In the lab, SrSnO3 (perovskite, Pnma) shows an optical gap of 4.06 eV. Within dielectric-dependent hybrid r2SCAN, SrSnO3 (Pnma) is found to have a calculated band gap with spin-orbit coupling of 4.80 eV.
Measurements on ZnSnSb2 (I-42d) find a band gap of 0.4 eV. ZnSnSb2 (I-42d) was studied in r2SCAN+rVV10, where its calculated band gap with spin-orbit coupling equals 0.04 eV.
Within HSE, Si3Ge (P-4m2) is found to have a calculated band gap with spin-orbit coupling of 0.85 eV.
In the lab, SrTiO3 (Pm-3m) shows a band gap of 3.25 eV (perovskite, ellipsometry). SrTiO3 (Pm-3m) was studied in HSE, where its calculated band gap with spin-orbit coupling equals 3.32 eV.
As measured, Te (trigonal, P3121) has a band gap of 0.32 eV (quoted from earlier literature). Te (P3_121) was studied in dielectric-dependent hybrid r2SCAN, where its calculated band gap with spin-orbit coupling equals 0.27 eV.
Experimentally, AgInS2 (I-42d) has a band gap of 1.9 eV (chalcopyrite). Within HSE, AgInS2 (I-42d) is found to have a calculated band gap with spin-orbit coupling of 1.46 eV.
In the lab, AgGaS2 (I-42d) shows a band gap of 2.75 eV (298 K). Within HSE, AgGaS2 (I-42d) is found to have a calculated band gap with spin-orbit coupling of 2.28 eV.
As measured, AgAlS2 (I-42d) has a band gap of 3.19 eV (the energy of the direct band-edge exciton, at 300 K, by thermoreflectance spectroscopy, on a single crystal). AgAlS2 (I-42d) was studied in r2SCAN+rVV10, where its calculated band gap with spin-orbit coupling equals 2.50 eV.
When BaSnO3 (Pm-3m) is measured, the band gap is 3.0 eV (cubic perovskite, indirect, approximate). Within dielectric-dependent hybrid r2SCAN, BaSnO3 (Pm-3m) is found to have a calculated band gap with spin-orbit coupling of 3.66 eV.
When SrHfO3 (Pnma) is measured, the band gap is 6.1 eV (film, spectroscopic ellipsometry). Within HSE, SrHfO3 (Pnma) is found to have a calculated band gap with spin-orbit coupling of 5.74 eV.
Measurements on CdS (F-43m) find a band gap of 2.4 eV (sphalerite). CdS (F-43m) was studied in dielectric-dependent hybrid r2SCAN, where its calculated band gap with spin-orbit coupling equals 2.63 eV.
LaInO3 (Pnma) was studied in HSE, where its calculated band gap with spin-orbit coupling equals 4.36 eV.